Computed values

[HSE06] MgH4O2Cl2 (space group C2/m), strained +3.38% in shear between [001] and [010]: calculated smallest direct gap = 6.905 eV
[PBE] ZnSnO3 (space group C2/m), uniaxially strained by +4.5% along [001], zero transverse strain: calculated smallest direct gap = 0.628 eV; vs observed: unstrained ZnSnO3 (R-3): band gap = 3.7 eV (powder, optical absorption)
[HSE06@PBE] Ru4GeSi3 (space group R3), +0.75% [0001] uniaxial strain (remark: doubtful: the step to a band edge, which was taken from another method's bands, may not hold here): calculated smallest direct gap = 0.347 eV
[HSEsol] K2S3 (space group Cmc2_1): calculated smallest direct gap = 2.418 eV
[GW (G0W0@LDA)] SrTiO3 (space group Amm2), +1.5% [001] uniaxial strain: calculated smallest direct gap = 4.381 eV; vs observed: unstrained SrTiO3 (cubic perovskite): smallest direct gap = 3.75 eV (298 K, Gamma-Gamma)
[rev-vdW-DF2] 2H-PbI2 (space group P-3m1), +3% isotropic strain within the (0001) plane: calculated smallest direct gap = 2.075 eV; vs observed: unstrained PbI2 (P-3m1): band gap = 2.4 eV (approximate)
[LDA] AlGe2TaO6 (space group P4/mmm): calculated smallest direct gap = 1.230 eV
[PBE0@PBE] Rb4PtPdC4 (space group P-3m1), +3% isotropic strain within the (0001) plane: calculated smallest direct gap = 2.902 eV
[HSE06] OsRuAs4 (space group P2/m), +1.5% uniaxial strain along [001], other dimensions held (remark: doubtful: the step to a band edge, which was taken from another method's bands, may not hold here): calculated smallest direct gap = 1.565 eV
[r²SCAN0] Sc2GaAlO6 (space group P-6m2): calculated smallest direct gap = 6.349 eV
[PBE0] Ba3Y2O5F2 (space group I4/mmm): calculated smallest direct gap = 6.053 eV
[HSE06@PBE] GaNbO4 (space group Cmmm), +1% biaxial strain in the (001) plane: calculated smallest direct gap = 3.447 eV